Computed values

At the GW (G0W0@PBE) level, GeTiO3 (R-3) shows a calculated minimum direct band gap of 3.117 eV.

According to LDA, a two-dimensional structure of Ga4N3Cl3 has a calculated minimum direct band gap of 2.434 eV.

According to vdW-DF-cx, HfGeSi2O8 (Imm2) (at a pressure of 20 GPa) has a calculated minimum direct band gap of 3.348 eV.

At the HSE06@PBE level, RbLiTa2O6 (Pmm2) (+2% axial strain along [100] at fixed cross-section) shows a calculated minimum direct band gap of 4.096 eV.

According to HSE06@PBE, Al3B4N7 (Cm) has a calculated minimum direct band gap of 4.651 eV.

According to HSE06@PBE, La2TaAsO8 (Cm) (-3% biaxial strain in the (001) plane) has a calculated minimum direct band gap of 4.774 eV.

According to PBEsol, In8HfSiO16 (P-1) (at 6 GPa) has a calculated minimum direct band gap of 1.562 eV.

As measured, unstrained Zn2NCl (Pna21) has a band gap of 3.21 eV. At the PBEsol0 level, Zn2NCl (P3m1) (+2% biaxial strain in the (0001) plane, other dimensions held) shows a calculated minimum direct band gap of 1.652 eV.

According to HSE06@PBE, GeSi3 (P2/m) (ε_[100] = -0.5%, uniaxial) has a calculated minimum direct band gap of 0.937 eV.

At the PBEsol level, BaSeO4 (F-43m) shows a calculated minimum direct band gap of 3.441 eV.

At the r2SCAN0 level, BiSbSeTe2 (Cm) (+1% biaxial strain parallel to (001)) shows a calculated minimum direct band gap of 1.198 eV.

According to PBE0@PBE, LaSi2NbO8 (I-4m2) has a calculated minimum direct band gap of 5.111 eV.